{"formula": "Co5Ni2SiGe3", "sg": "P-6m2", "case": "under an applied pressure of 9 GPa", "xc": "r²SCAN", "electronic density of states near the Fermi level (within about 0.4 eV) [states/eV per atom]": 0.620, "spin polarisation near the Fermi level [%]": -26.70, "largest single-site spin moment (m_max) [μ_B]": 1.155}
{"formula": "PdCrO2", "sg": "C2/m", "case": "+2% equibiaxial strain in (001)", "xc": "TPSS", "electronic density of states near the Fermi level (within about 0.4 eV) [states/eV per atom]": 0.216, "largest single-site spin moment (m_max) [μ_B]": 2.654, "experiment": "unstrained PdCrO2 (delafossite, R-3m): ordered moment = 2.2 μB (single crystal, for Cr, 2 K, single-crystal neutron diffraction)"}
{"formula": "MnFePtCo", "sg": "Pmmm", "case": "+1% equibiaxial strain in (100)", "xc": "PBEsol", "electronic density of states near the Fermi level (within about 0.4 eV) [states/eV per atom]": 1.141, "largest single-site spin moment (m_max) [μ_B]": 2.773}
{"formula": "InB5N2Sb4", "sg": "P3m1", "xc": "MS2", "electronic density of states near the Fermi level (within about 0.4 eV) [states/eV per atom]": 0.126}
{"formula": "Cu2NiSe3", "sg": "P-6m2", "case": "under an applied pressure of 6 GPa", "xc": "PBEsol", "remark": "doubtful", "electronic density of states near the Fermi level (within about 0.4 eV) [states/eV per atom]": 0.644}
{"formula": "GeSe2", "sg": "Pa-3", "xc": "r²SCAN", "remark": "doubtful", "electronic density of states near the Fermi level (within about 0.4 eV) [states/eV per atom]": 0.163}
{"formula": "Mn2Fe3Pt4Ni3", "sg": "Amm2", "case": "under uniaxial strain of +3% in the [001] direction", "xc": "rSCAN", "electronic density of states near the Fermi level (within about 0.4 eV) [states/eV per atom]": 0.665, "spin polarisation near the Fermi level [%]": -54.95, "largest single-site spin moment (m_max) [μ_B]": 3.766}
{"formula": "CoAuIn2", "sg": "Cmmm", "xc": "PBEsol", "remark": "doubtful: the average over energy may be far from the value at the Fermi level itself, and can even change the other way", "electronic density of states near the Fermi level (within about 0.4 eV) [states/eV per atom]": 0.693, "spin polarisation near the Fermi level [%]": -41.25}
{"formula": "Nb3ReS4Se4", "sg": "P3m1", "case": "+1% biaxial strain in the (0001) plane", "xc": "GFN1-xTB (tight binding)", "remark": "doubtful: it relaxed to a cell whose proportions differ from the given one's by over 8%", "electronic density of states near the Fermi level (within about 0.4 eV) [states/eV per atom]": 0.923, "strain energy Es [meV atom⁻¹]": 1.353, "average in-plane normal stress (+ tensile, − compressive) [GPa]": 1.044}
{"formula": "Ta3V8W", "sg": "R3m", "case": "+1.2% equibiaxial strain in (0001)", "xc": "LAK", "electronic density of states near the Fermi level (within about 0.4 eV) [states/eV per atom]": 0.732}
{"formula": "Mo4S3Te5", "sg": "Pm", "xc": "r2SCAN+rVV10", "electronic density of states near the Fermi level (within about 0.4 eV) [states/eV per atom]": 0.338}
{"formula": "Pb2Ge5Si5", "sg": "P3m1", "case": "+0.8% equibiaxial strain in (0001)", "xc": "PBEsol", "electronic density of states near the Fermi level (within about 0.4 eV) [states/eV per atom]": 0.117, "strain energy Es [meV atom⁻¹]": 1.279, "average in-plane normal stress (+ tensile, − compressive) [GPa]": 1.067}